{"formula": "AgCuAs2S2", "sg": "Pmn21", "xc": "PBEsol", "electronic density of states near the Fermi level (within about 0.4 eV) [states/eV per atom]": 0.099}
{"formula": "layered LCO", "sg": "#166", "case": "+3% axial strain in the [0001] direction", "observed": "unstrained LiCoO2 (R-3m): volume 8.04 Å³/atom (298 K, diffraction)", "xc": "LDA", "average volume per atom [Å³ per atom]": 7.7}